Q: What does MACE-MPA-0 (machine-learned potential) give for stannite-type copper zinc tin selenide?
A: The mean atomic volume is 23.9 Å3/atom.
Experiment gives Cu2ZnSnSe4 (I-42m) a volume of 22.93 Å³/atom (diffraction).

Q: What does revPBE give for cubic lead titanium oxide [Pm-3m]?
A: The mean atomic volume is 12.8 Å3/atom.
In experiments on PbTiO3 (P4mm), the volume is 12.68 Å³/atom (298 K, diffraction).

Q: What does r2SCAN meta-GGA give for trigonal MgCd4ZnS6 [P3m1] ((10-10) plane strained biaxially by +2.4%)?
A: The mean atomic volume is 24.5 Å3/atom.

Task: estimate the GFN1-xTB (tight binding) result for trigonal Sn3Ge5 [P3m1] ((0001) plane strained biaxially by +1%).
Answer: mean atomic volume 27.7 Å3/atom

Task: estimate the DFT (PBEsol) result for fluorite-type cobalt disilicide.
Answer: mean atomic volume 12.6 Å3/atom
Measurements on it find a volume of 12.87 Å³/atom (diffraction).

Task: estimate the PET-OMat-S+D3(BJ) (machine-learned potential) result for AlAsS2Se2 [P-4] (+2% uniaxial strain along [110]).
Answer: mean atomic volume 26.0 Å3/atom

Task: estimate the PBE+D3(BJ) result for trigonal Mo3TaS6Se2 [P3m1] ((0001) plane strained biaxially by -4.5%).
Answer: mean atomic volume 16.9 Å3/atom

Task: estimate the PET-OMAD-S (machine-learned potential) result for trigonal SnGeO4 [P321] (at p = 2 GPa).
Answer: mean atomic volume 19.3 Å3/atom

Q: What does DFT (PBE) give for rhombohedral Al2AsSb [R3m]?
A: The mean atomic volume is 26.8 Å3/atom.

Q: What does DFT (PBEsol) give for monoclinic NaInI2O6 [Pc] ((001) plane strained biaxially by +1.5%)?
A: The mean atomic volume is 21.8 Å3/atom.

Q: What does PBEsol+D3(BJ) give for monoclinic dilithium carbonate [C2/c] (remark: doubtful: it relaxed to a cell whose proportions differ from the given one's by over 8%)?
A: The mean atomic volume is 8.3 Å3/atom.
Experimentally, it has a volume of 9.88 Å³/atom (diffraction).

Q: What does DFT (PBEsol) give for orthorhombic Pb2SbVO6 [Pmm2]?
A: The mean atomic volume is 13.2 Å3/atom.

Task: estimate the PBE+D3(BJ) result for CuPt-ordered In2AsSb [R3m].
Answer: mean atomic volume 31.8 Å3/atom

Task: estimate the PET-OMat-S (machine-learned potential) result for PdNi2 [P63/mmc] (at 7.5 GPa).
Answer: mean atomic volume 12.2 Å3/atom

Task: estimate the WC result for 4H-carborundum (initial space group P63mc, form 2).
Answer: mean atomic volume 10.5 Å3/atom
Measurements on SiC (27-layer polytype, R3m) find a volume of 10.34 Å³/atom (diffraction).

Q: What does DFT-LDA give for Ga8As7P [P3m1] (-2.4% biaxial strain in the (0001) plane)?
A: The mean atomic volume is 20.9 Å3/atom.

Q: What does DFT (PBE) give for trigonal SiGe3 [P3m1] ((0001) plane strained biaxially by -0.75%)?
A: The mean atomic volume is 22.6 Å3/atom.

Q: What does DFT (PBEsol) give for Pr2CuS4 [I4/mmm] (at 2 GPa)?
A: The mean atomic volume is 19.7 Å3/atom.

Task: estimate the GFN1-xTB (tight binding) result for rhombohedral ZrSi5N8 [R-3m].
Answer: mean atomic volume 9.5 Å3/atom

Task: estimate the PET-OMat-S (machine-learned potential) result for monoclinic In2GaAl3N6 [Cm].
Answer: mean atomic volume 12.4 Å3/atom

Q: What does DFT-LDA give for TiVO4 [P21/c] (+1.5% biaxial strain in the (001) plane)?
A: The mean atomic volume is 9.9 Å3/atom.

Task: estimate the DFT (PBE) result for hexagonal Lu2InGaO6 [P-6m2].
Answer: mean atomic volume 13.1 Å3/atom

Task: estimate the DFT-LDA result for monoclinic Zn4SSe2Te [Cm].
Answer: mean atomic volume 22.6 Å3/atom

Task: estimate the PET-OMAD-S (machine-learned potential) result for Cs2Sn2Cl3Br3 [P-4m2].
Answer: mean atomic volume 35.8 Å3/atom

Q: What does DFT (PBE) give for monoclinic ZrTi5N4O6 [Cm]?
A: The mean atomic volume is 12.2 Å3/atom.

Task: estimate the EAM (force field) result for cubic Mg2AuAg [Fm-3m] ((111) plane strained biaxially by +3%).
Answer: mean atomic volume 20.2 Å3/atom

Task: estimate the GFN1-xTB (tight binding) result for cubic Cu3AgI4 [P-43m].
Answer: mean atomic volume 31.1 Å3/atom

Task: estimate the PBE+D3(BJ) result for rhombohedral Ga6AlAs3Sb4 [R3m].
Answer: mean atomic volume 26.5 Å3/atom

Q: What does r2SCAN meta-GGA give for orthorhombic NbRhCoAg [Pmmm] ((001) plane strained biaxially by +3%)?
A: The mean atomic volume is 14.8 Å3/atom.

Task: estimate the PET-OMat-S (machine-learned potential) result for wurtzite zinc monoselenide [P6_3mc].
Answer: mean atomic volume 23.6 Å3/atom
In experiments on it, the volume is 22.39 Å³/atom (diffraction).

Q: What does DFT (PBEsol) give for monoclinic InGa4AlP6 [Cm]?
A: The mean atomic volume is 21.0 Å3/atom.

Q: What does CHGNet 0.3.0 (machine-learned potential) give for CoMo [Pm-3m]?
A: The mean atomic volume is 13.4 Å3/atom.